monoclinic Ta3SbO10 (Pm) (+0.8% uniaxial strain along [100]) was studied in MACE-MPA-0 (machine-learned potential), where its volume equals 17.2 Å³/atom.
Within DFT-r2SCAN, orthorhombic HgZn3Se2Te2 (Pmm2) (+1.5% uniaxial strain along [100]) is found to have a volume of 27.2 Å³/atom.
Within PET-OMat-S (machine-learned potential), tetragonal MnCoPt3Ni3 (P-4m2) (-0.75% biaxial strain in the (001) plane) is found to have a volume of 12.9 Å³/atom.
trigonal Ta2NbCrN4 (P3m1) (-2.25% biaxial strain in the (11-20) plane) was studied in DFT-PBE, where its volume equals 12.2 Å³/atom.
Within DFT-PBE, hexagonal Fe2Mo (P63/mmc) (+1% uniaxial strain along [11-20]) (remark: doubtful) is found to have a volume of 12.3 Å³/atom.
Within DFT-PBEsol, alpha-SnCN2H5I3 (Amm2) is found to have a volume of 20.5 Å³/atom. When it is measured, the volume is 21.13 Å³/atom (340 K, diffraction).
Within PET-OMat-S (machine-learned potential), tetragonal ThAu2Al2 (P4/nmm) (+1.5% biaxial strain in the (110) plane) is found to have a volume of 20.7 Å³/atom.
Within DFT-PBEsol, monoclinic RhAgCu4 (Cm) is found to have a volume of 12.7 Å³/atom.
trigonal Zr4S2Se3Te3 (P3m1) was studied in rVV10, where its volume equals 27.2 Å³/atom.
Within DFT-PBEsol, NaVS3 (R3c) is found to have a volume of 18.9 Å³/atom.
Within DFT-PBE, Li2TaNbO6 (R-3) (+3% uniaxial strain along [11-20]) is found to have a volume of 11.0 Å³/atom.
Within SevenNet-l3i5 (machine-learned potential), monoclinic RuPtInSb (Cm) (+1.2% biaxial strain in the (001) plane) is found to have a volume of 19.8 Å³/atom.
trigonal MgZn2S3 (P3m1) was studied in DFT-PBEsol, where its volume equals 20.3 Å³/atom.
Within DFT-PBEsol, hcp Mg (P63/mmc) (+1.5% biaxial strain in the (10-10) plane) is found to have a volume of 22.7 Å³/atom. Measurements on unstrained Mg (P63/mmc) find a volume of 23.24 Å³/atom (diffraction).
Within DFT-PBE, monoclinic ordered Ni2Ge0.25Si0.75 (Pm) (-3.6% uniaxial strain along [001]) is found to have a volume of 11.2 Å³/atom.
Within MACE-MPA-0 (machine-learned potential), orthorhombic Sr2TiPbO6 (Amm2) (at 6 GPa) is found to have a volume of 13.6 Å³/atom.
Within DFT-PBE, Sr2SnTiO6 (P4/mmm) is found to have a volume of 13.2 Å³/atom.
TiO2 (P3221) was studied in SevenNet-0 (machine-learned potential), where its volume equals 20.1 Å³/atom. When TiO2 (P42/mnm) is measured, the volume is 10.38 Å³/atom (diffraction).
tetragonal CaSrTi2O6 (P4/mmm) was studied in DFT (LDA), where its volume equals 11.3 Å³/atom.
Within PET-OMAD-S (machine-learned potential), monoclinic PbSi2Ge3 (Cm) is found to have a volume of 24.2 Å³/atom.
Ti2NbAl9 (C2/m) was studied in MACE-MPA-0 (machine-learned potential), where its volume equals 15.5 Å³/atom.
Within DFT-PBEsol, hexagonal Ta5P6 (P63/mcm) (+0.75% biaxial strain in the (10-10) plane) is found to have a volume of 16.5 Å³/atom.
tetragonal ordered Zr0.2Ti0.8N (I4/m) (+1% biaxial strain in the (001) plane) was studied in DFT-PBEsol, where its volume equals 10.0 Å³/atom.
Within DFT-PBE, monoclinic ordered Sn0.25Ge0.5625Si0.1875 (Cm) (-2% biaxial strain in the (100) plane) is found to have a volume of 25.2 Å³/atom.
Within DFT-PBEsol, nickeline (NiAs) (P63/mmc) is found to have a volume of 13.9 Å³/atom. Experimentally, it has a volume of 14.07 Å³/atom (diffraction).
Within DFT-PBEsol, cubic KLaTiNbO6 (F-43m) (+1.6% uniaxial strain along [111]) is found to have a volume of 12.4 Å³/atom.
Within SevenNet-l3i5 (machine-learned potential), tetragonal BaSrHf2O6 (P4/mmm) (P4/mmm order with 67% unlike pairs) is found to have a volume of 14.5 Å³/atom.
Within DFT-PBEsol, tetragonal Cu2As (P4/nmm) is found to have a volume of 13.8 Å³/atom. As measured, Cu2As (P4/nmm) has a volume of 14.21 Å³/atom (diffraction).
orthorhombic YBa2Cu3O7 (Pmmm) (-4.5% biaxial strain in the (010) plane) was studied in DFT-PBEsol, where its volume equals 12.3 Å³/atom. As measured, unstrained YBa2Cu3O7 (Pmmm) has a volume of 13.25 Å³/atom (diffraction).
Within DFT-PBE, rhombohedral ordered Hf0.2Zr0.8O2 (R-3m) (at 3 GPa) is found to have a volume of 11.0 Å³/atom.
Ga8Te3Se3S2 (Cm) (+3% uniaxial strain along [010]) was studied in PBE+D3(BJ), where its volume equals 26.5 Å³/atom.
Within DFT-PBEsol, 3C-SiC (F-43m) is found to have a volume of 10.4 Å³/atom. Experiment gives it a volume of 10.35 Å³/atom (diffraction).